- CaF2 [Fm-3m], (311) surface, 9.8 Å film: r²SCAN calculated band gap 6.70 eV [experiment: bulk CaF2 (Fm-3m): band gap 12.0 eV (approximate value)]
- orthorhombic MoSi2Ta3 (110) surface [Fmm2, orthorhombic], film 6.5 angstroms in thickness: HSE06 calculated band gap 0.00 eV
- rhombohedral Ba2BiI (11-20) surface [R-3m, rhombohedral], film 12.6 angstroms in thickness: r²SCAN calculated band gap 0.93 eV
- rhombohedral Bi6Ca8Sr [R-3, rhombohedral]: PBEsol calculated band gap 0.44 eV
- tetragonal Cu2PS4 [I-42m, tetragonal]: r2SCAN+D3(BJ) calculated band gap 0.00 eV
- tetragonal CsF5Pb2 (100) surface [I4/mmm, tetragonal], film 9.4 angstroms in thickness: HSEsol (remark: doubtful: the cells may differ in a second way, such as a distortion that only some of them made, so their differences needn't come from the stated change) calculated band gap 5.41 eV
- tetragonal Pd2Si2Y [I4/mmm, tetragonal]: WC calculated band gap 0.00 eV [experiment: band gap 0 eV (a metal, no gap)]
- Fe3SnGe [R-3m]: PBEsol+DMFT calculated band gap 0.00 eV
- RhInBi [F-43m], (110) surface, 20.5 Å film: HSE12 calculated band gap 0.00 eV
- Fr2ThI6 [P-3m1]: r²SCAN calculated band gap 3.45 eV
- monoclinic Al2GaInO6 (001) surface [C2/c, monoclinic], film 7.8 angstroms in thickness: HSE12s+SOC calculated band gap 3.17 eV
- monoclinic Ti4W [P21/m, monoclinic]: HISS calculated band gap 0.00 eV